Simulation summary

PBE0 gives Ba2MnWO6 in I4/mmm (remark: not the ground state) a calculated gap between filled and empty levels of 2.654 eV and a largest spin moment on one atom of 4.352 μB. When Ba2MnWO6 (Fm-3m) is measured, the ordered moment is 4.5 μB (for Mn, give or take 0.1, at 2 K, by neutron diffraction, on a powder). r2SCAN+D3(BJ)-ATM predicts that S at the Sb position (site 5 of 6) in ordered In0.5Ga0.5Sb in Pm (1 in 12) has a calculated gap between filled and empty levels of 0.000 eV. AM05 predicts that As at the Ge position (next to 1 Ge and 3 Si) in ordered Si0.5Ge0.5 in P21/m (25% As) has a calculated gap between filled and empty levels of 0.000 eV. AM05 predicts that Si at the As position in H2InAsO5 in P-1 (1 in 4) has a calculated gap between filled and empty levels of 0.352 eV. r2SCAN+D3(BJ) predicts that Ir substituting for Nb in fergusonite LaNbO4 in C2/c (1 in 4) has a calculated gap between filled and empty levels of 0.323 eV. HSE06 gives a sheet of ordered Zr0.5Ti0.5I2 a calculated gap between filled and empty levels of 0.589 eV. r2SCAN+rVV10 gives a neutral Se vacancy (site 4 of 5) in Hf2SnSe5Te in Cm (27-atom cell) a calculated gap between filled and empty levels of 0.000 eV. HSE12s predicts that P at the S position (site 3 of 3) in La3NiAlS7 in P63 (1 in 28) (remark: not the ground state) has a calculated gap between filled and empty levels of 1.439 eV, a net spin moment of the cell of 9 μB and a largest spin moment on one atom of 1.688 μB. PBEsol gives Pb at the In position in RaIn2P2 in P63/mmc (1 in 12) a calculated gap between filled and empty levels of 0.000 eV. HSE06 predicts that Tl at the Cd position in CdHg2Te3 in Cc (1 in 6) has a calculated gap between filled and empty levels of 0.000 eV. LDA gives Ge at the As position (site 3 of 3) in ordered In0.125Ga0.875P0.25As0.75 in Cmm2 (1 in 12) a calculated gap between filled and empty levels of 0.000 eV. HSE06 predicts that V substituting for Ti (site 1 of 2) in TiSi3C4 in P3m1 (25% V) has a calculated gap between filled and empty levels of 0.000 eV, a net spin moment of the cell of 1 μB and a largest spin moment on one atom of 0.810 μB. SG4 predicts that In4Ga2PAs5 in Pmm2 has a calculated gap between filled and empty levels of 0.024 eV. HSE06 gives Ge at the Sb position (site 2 of 2) in ordered In0.5Ga0.5As0.625Sb0.375 in Amm2 (1 in 6) a calculated gap between filled and empty levels of 0.000 eV. M06-SX gives a neutral O vacancy (next to 2 Ir and 4 Li) in Li3IrO4 in P-1 (32-atom cell) a calculated gap between filled and empty levels of 1.693 eV, a net spin moment of the cell of 0.000 μB and a largest spin moment on one atom of 1.489 μB. r2SCAN+rVV10 predicts that a neutral In antisite on the Sb site (site 3 of 6) in In3Ga4AsSb6 in Cm (42-atom cell) has a calculated gap between filled and empty levels of 0.000 eV. r2SCAN+rVV10 predicts that a neutral Cu interstitial in Sn2Si5CGe6 in P1 (28-atom cell) has a calculated gap between filled and empty levels of 0.000 eV. GAM gives a neutral In antisite on the Sb site (next to 2 Ga and 2 In) in ordered In0.5Ga0.5As0.5Sb0.5 in Cm (36-atom cell) a calculated gap between filled and empty levels of 0.000 eV. PBEsol+D3(BJ) gives a neutral Li interstitial in Sr2Au2PAs in P-6m2 (24-atom cell) a calculated gap between filled and empty levels of 0.000 eV. SOGGA11 predicts that Si at the N position (next to 2 Ge and 1 Hf) in HfGeN2O in Cm (1 in 14) has a calculated gap between filled and empty levels of 0.737 eV. HSE06 gives a neutral As antisite on the Be site in SrBeAsH in P4/nmm (32-atom cell) a calculated gap between filled and empty levels of 0.000 eV. HSE06+D3(BJ) gives Sn at the As position in ScAsS3 in Pnma (1 in 8) a calculated gap between filled and empty levels of 0.590 eV, a net spin moment of the cell of 1 μB and a largest spin moment on one atom of 0.268 μB. r2SCANh gives Zr3Au2Al in Fd-3m a calculated gap between filled and empty levels of 0.000 eV. r2SCAN predicts that Ru at the Si position in Ba3SiO5 in I4/mcm (1 in 4) has a calculated gap between filled and empty levels of 0.589 eV. PBEsol gives Ga substituting for Ge in GeSi2 in P63/mmc (1 in 12) a calculated gap between filled and empty levels of 0.000 eV. mBEEF predicts that As at the O position (site 2 of 2) in minium (Pb3O4) (1 in 16) has a calculated gap between filled and empty levels of 0.412 eV. LDA gives Al6C3N2 in R-3m a calculated gap between filled and empty levels of 0.000 eV. PBEsol predicts that Sb substituting for Te (site 1 of 2) in Zn8S3Se3Te2 in P3m1 (1 in 6) has a calculated gap between filled and empty levels of 0.000 eV. r2SCAN predicts that Cl at the Se position in chalcopyrite CuBSe2 (1 in 16) has a calculated gap between filled and empty levels of 0.000 eV. WC gives In at the Cd position in chalcopyrite CdGeAs2 (1 in 10) a calculated gap between filled and empty levels of 0.000 eV. HISS gives BaLa2RuO6 in R-3 a calculated gap between filled and empty levels of 3.176 eV and a largest spin moment on one atom of 1.458 μB. r2SCAN+SOC gives W substituting for Nb in Ta5Nb2N7 in P-6m2 (16.7% W) a calculated gap between filled and empty levels of 0.000 eV.